First-principles data

- MgYNi4 in F-43m: PBEsol average volume per atom 13.7 Å³/atom
- SiO2 in C2/m: PBEsol average volume per atom 8.2 Å³/atom [measured: SiO2 (P3121): volume = 12.58 Å³/atom (diffraction)]
- MnAu3Cu in C2/c: r2SCAN average volume per atom 15.9 Å³/atom
- Os3Al in Fm-3m: r2SCAN average volume per atom 14.1 Å³/atom
- GdPdSn2 in P4/nmm: r2SCAN average volume per atom 23.5 Å³/atom
- Ti6Ga2N in Fm-3m: r2SCAN average volume per atom 14.8 Å³/atom
- Rb2Sc2As2S in I4/mmm: r2SCAN average volume per atom 29.2 Å³/atom
- ordered Hf0.5Ti0.5S1.5Se0.5 in Pm, +0.5% isotropic strain within the (100) plane: rev-vdW-DF2 average volume per atom 21.3 Å³/atom
- SrLa2Pd9 in R-3m, pressurized to 8 GPa: PET-MAD-S 1.6 (machine-learned potential) average volume per atom 18.2 Å³/atom
- Ti2BN in Cmcm: PET-OMat-S (machine-learned potential) average volume per atom 10.2 Å³/atom
- ZnAs2Te in R3m, +1% biaxial strain in the (0001) plane: PET-MAD-S 1.6+D3(BJ) (machine-learned potential) average volume per atom 25.5 Å³/atom
- Cd2Be3Te5 in I-4m2: PBEsol average volume per atom 26.5 Å³/atom